Computed values

ZnBaCl₄ (space group I4₁/a) by r2SCAN+rVV10 -> volume 27.4 Å³/atom; vs experiment: ZnBaCl4 (Pbcn): volume = 28.37 Å³/atom (diffraction)
Rb2CdO2 (space group Pbcn) by r2SCAN meta-GGA -> density 4.94 g/cm³, energy above competing phases -23 meV/atom, cohesive energy 2.90 eV/atom
La3Al5O12 (space group Ia-3d) by r2SCAN meta-GGA -> depth of absorption at 30.4 nm by TDDFT 19.8 nm, depth of absorption at 58.4 nm by TDDFT 7.9 nm, reflectance at 30.4 nm by TDDFT 1.7 %, reflectance at 58.4 nm by TDDFT 9 %
(31-1) Ti₂Hf₂N₃ surface (space group C2/m) by r2SCAN meta-GGA -> surface energy 1.70 J/m2
In₃Se₂S₂ (space group C2/m) by r2SCAN+rVV10 -> plasma frequency along a 1.87 eV, plasma frequency along b 4.12 eV, plasma frequency along c 4.13 eV, highest plasma frequency of any direction 4.13 eV
MgSbO₃ (space group R3), no spin by r2SCAN meta-GGA -> volume 11.7 Å³/atom
copper germanate (space group R-3) by r2SCAN+U -> density 3.58 g/cm³, energy above competing phases 42 meV/atom; vs experiment: CuGeO3 (Pmma): density = 5.11 g/cm³
lithium yttrium molybdate (space group P-1) by HSE06 hybrid DFT -> volume 13.1 Å³/atom; vs experiment: volume = 13.00 Å³/atom (diffraction)